Q: What does PBE+D3(BJ) give for the point defect Sb_Pt in trigonal ZrPtSe4 [#164] (1-in-4 replacement)?
A: The cell parameter a is 3.733 Å, the c-axis length is 11.28 Å, the average bond length at the dopant site (6 nearest neighbors) is 2.694 Å and the change in average atomic volume is 2.080 %.

Task: estimate the GGA-PBE result for the (101) facet of tetragonal Ta2Si [#140] (9.8-Å-thick slab).
Answer: near-Fermi-level density of states (DOS, window half-width ≈ 0.2 eV) 0.854 states/eV per atom

Task: estimate the PBE0@PBE result for the (100) facet of tetragonal GeSiO4 [#113] (6.5-Å-thick slab).
Answer: ionization potential (IP) 10.26 eV

Q: What does GGA-PBE give for orthorhombic TiW2 [#65]?
A: The formation enthalpy is -0.04 eV per atom.

Q: What does LDA give for rhombohedral NaSmS2 [#166]?
A: The calculated E_gap is 0.00 eV.

Q: What does PBE0 give for a neutral Rb vacancy (next to 4 Br and 2 I) in Rb2BrI [P4/mmm] (32-atom cell)?
A: The calculated largest energy gap near the Fermi level is 5.022 eV, the calculated electronic gap between occupied and empty levels is 0.878 eV, the net spin magnetization integrated over the cell is 1 μ_B and the highest spin moment of any atom is 0.116 μ_B.

Task: estimate the LDA result for the (10-11) facet of rhombohedral GeSb2Se2Te2 [#166] (10.6-Å-thick slab).
Answer: CBM depth below vacuum 4.61 eV

Task: estimate the GGA-PBE result for the (11-20) facet of rhombohedral PdCoOSe [#160] (7.9-Å-thick slab).
Answer: average nearest-neighbor distance ⟨d_NN⟩ 2.034 Å, film thickness (nucleus to nucleus) 6.855 Å and minimum interatomic distance 1.830 Å

Experiment gives bulk Ga2Se3 (β, Cc) a band gap of 1.98 eV (300 K, indirect, optical absorption).
Task: estimate the HSE06@PBE result for the (010) facet of beta-Ga2Se3 [#9] (6.0-Å-thick slab).
Answer: calculated E_gap 2.34 eV

Q: What does GGA-PBE give for the (100) facet of tetragonal CoCu2 [#139] (6.1-Å-thick slab)?
A: The near-Fermi-level density of states (DOS, window half-width ≈ 0.2 eV) is 0.869 states/eV per atom, the spin polarisation near the Fermi level is -61.53 % and the highest spin moment of any atom is 1.803 μ_B.

Q: What does rev-vdW-DF2 give for MoSeTe [P-3m1]?
A: The atomic volume is 23.0 Å³/atom.

When CuBr (F-43m) is measured, the band gap is 3.08 eV (direct).
Task: estimate the GGA-PBEsol result for gamma-CuBr [F-43m].
Answer: calculated E_gap 0.44 eV

Q: What does LDA give for the (100) facet of orthorhombic NiSb2 [#58] (5.2-Å-thick slab)?
A: The near-Fermi-level density of states (DOS, window half-width ≈ 0.2 eV) is 0.752 states/eV per atom.

Task: estimate the GGA-PBE result for MoSiC2 [P-4m2] (remark: doubtful: the cell and its end members may not have kept one structure).
Answer: excess enthalpy over a mechanical mixture of F-43m SiC and F-43m MoC 323.3 meV per atom

Task: estimate the GGA-PBE result for the (110) facet of cubic ZrCu2Cd [#225] (9.1-Å-thick slab).
Answer: WF 4.05 eV

Q: What does GGA-PBE give for S substituting for N in Al6C3N2 [R-3m] (1 in 6) (remark: doubtful: the moment doesn't fit the electron count, so bands are partly filled on this k-mesh)?
A: The net spin magnetization integrated over the cell is 0.630 μ_B and the highest spin moment of any atom is 0.011 μ_B.

Task: estimate the GGA-PBE result for a neutral Sb-on-Al antisite (next to 3 As and 1 Sb) in Al2AsSb [R3m] (28-atom cell).
Answer: calculated largest energy gap near the Fermi level 0.685 eV and calculated electronic gap between occupied and empty levels 0.685 eV

Q: What does PET-OMAD-S+D3(BJ) (machine-learned potential) give for Hf4TiS10 [C2/m]?
A: The shear modulus (VRH average) is 34.14 GPa, the VRH-averaged elastic modulus E is 83.31 GPa and the isotropic Poisson ratio (VRH) is 0.220.

Q: What does GGA-PBE give for the (100) facet of tetragonal PdZnAl4 [#97] (12.4-Å-thick slab) (remark: doubtful)?
A: The near-Fermi-level density of states (DOS, window half-width ≈ 0.2 eV) is 0.401 states/eV per atom.

Task: estimate the r²SCAN+D4 result for La5Bi3 [P63/mcm].
Answer: near-Fermi-level density of states (DOS, window half-width ≈ 0.4 eV) 0.916 states/eV per atom

Q: What does SevenNet-l3i5+D3(BJ) (machine-learned potential) give for CuAu-ordered AlGaN2 [#115]?
A: The maximum phonon frequency at Γ (simulation cell) is 723.6 cm⁻¹ and the excess enthalpy over a mechanical mixture of F-43m GaN and F-43m AlN is -4.887 meV per atom.

In experiments on undoped Rb2TeCl6 (Fm-3m), the optical gap is 2.38 eV (300 K, diffuse reflectance).
Task: estimate the GGA-PBEsol result for a neutral Cl interstitial in vacancy-ordered double perovskite Rb2TeCl6 [Fm-3m] (36-atom cell).
Answer: calculated largest energy gap near the Fermi level 1.683 eV and calculated electronic gap between occupied and empty levels 0.751 eV

Task: estimate the GGA-PBEsol result for a neutral Al vacancy (6-fold site) in Al3S4 [Fd-3m] (56-atom cell).
Answer: average nearest-neighbor outward relaxation at the defect site -0.007 Å and greatest distance moved by any host atom 0.136 Å

Q: What does PBE+D3(BJ) give for a free-standing 2D crystal of 2H-CdI2 [#164] (thickness of 2 layers)?
A: The average electron effective mass is 0.47 m₀.

Q: What does MS2 give for the point defect Vac_Si× (next to 2 Ge and 2 Si) in orthorhombic SiGe [#26] (24-atom simulation cell) (remark: doubtful)?
A: The net spin magnetization integrated over the cell is 0.219 μ_B and the highest spin moment of any atom is 0.010 μ_B.

Q: What does GGA-PBE give for cubic Ge4TeS3 [#221]?
A: The Θ_D (elastic) is 355.4 K.

Q: What does GGA-PBEsol give for the point defect Bi_Sn in tetragonal Ag2PbSnSe4 [#82] (1-in-4 replacement)?
A: The substitutional energy is 0.85 eV.

Q: What does PET-OMat-S (machine-learned potential) give for the (11-20) facet of trigonal Cd4As2S [#156] (4.4-Å-thick slab)?
A: The E_surf is 0.14 J m-2.

When CuGaSe2 (I-42d) is measured, the electron affinity is 4 eV.
Q: What does PW91 give for the (110) facet of chalcopyrite CuGaSe2 (5.9-Å-thick slab)?
A: The CBM depth below vacuum is 4.62 eV.

Q: What does vdW-DF-cx give for the point defect S_i× in monoclinic W2MoS5Te [#8] (27-atom simulation cell)?
A: The calculated largest energy gap near the Fermi level is 1.022 eV and the calculated electronic gap between occupied and empty levels is 1.022 eV.

Task: estimate the PET-OMat-S (machine-learned potential) result for the (001) facet of monoclinic Li2CO3 (8.7-Å-thick slab).
Answer: E_surf 0.17 J m-2

Measurements on SnO (P4/nmm) find an electron affinity of 3.8 eV (printed film about 4 nm thick, UPS).
Q: What does PBE+D3 give for a free-standing 2D crystal of α-SnO [#129] (1L nanosheet)?
A: The CBM depth below vacuum is 2.38 eV.